With PET-OMat-S (machine-learned potential), we obtain for Ag$_{2}$Ca$_{4}$Sr (space group P2$_{1}$/m, No. 11) an incompressibility of 23 GPa.

With rigid-ion Morse (force field), we obtain for CaO$_{3}$Zr (space group Cmcm, No. 63) an incompressibility of 157 GPa. In experiments on CaO3Zr (Pnma), the bulk modulus is 154 GPa (high-pressure diffraction).

With EAM (force field), we obtain for Fe2Pt4Ni3 (space group C2/m) an incompressibility of 204 GPa.

Calculations on AlAs$_{2}$Ga$_{2}$InP$_{2}$ (space group Fmm2, No. 42) with GFN1-xTB (tight binding) yield an incompressibility of 68 GPa.

Calculations on Sr3Ni (space group P6322) with GGA-PBEsol yield an incompressibility of 19 GPa.

Calculations on Mg$_{3}$NiO$_{4}$ (space group Cmmm, No. 65) with GGA-PBEsol yield an incompressibility of 171 GPa.

Calculations on Rh$_{5}$TiZn$_{2}$ (space group I4/mmm, No. 139) with GGA-PBEsol yield an incompressibility of 225 GPa.

With PET-OMat-S (machine-learned potential), we obtain for Sr4PbS5 (space group I4/m) an incompressibility of 49 GPa.